Calculated properties

| formula | symmetry | system | theory | volume [A^3/atom] | experiment |
|---|---|---|---|---|---|
| rhombohedral SbAsTe3 | R3m | - | rev-vdW-DF2 | 30.4 | - |
| hexagonal Co2Si3 | P63/mmc | nonmagnetic calculation | r2SCAN meta-GGA | 12.5 | - |
| HgTe | F-43m | - | r²SCAN+rVV10 | 34.7 | volume 34.01 Å³/atom (diffraction) |
| BaAgP | P63/mmc | - | r2SCAN meta-GGA | 26.1 | volume 25.76 Å³/atom (diffraction) |
| monoclinic HfTiSe4 | P2/m | - | optB86b-vdW | 23.2 | - |
| monoclinic KYMnWO6 | P21 | - | r2SCAN meta-GGA | 12.5 | - |
| hexagonal InTe (indium monotelluride) | P63/mmc | - | r²SCAN+rVV10 | 36.1 | InTe (Fm-3m): volume 29.22 Å³/atom (diffraction) |
| trigonal Er2AsCl2 | P-3m1 | - | r²SCAN+rVV10 | 24.6 | - |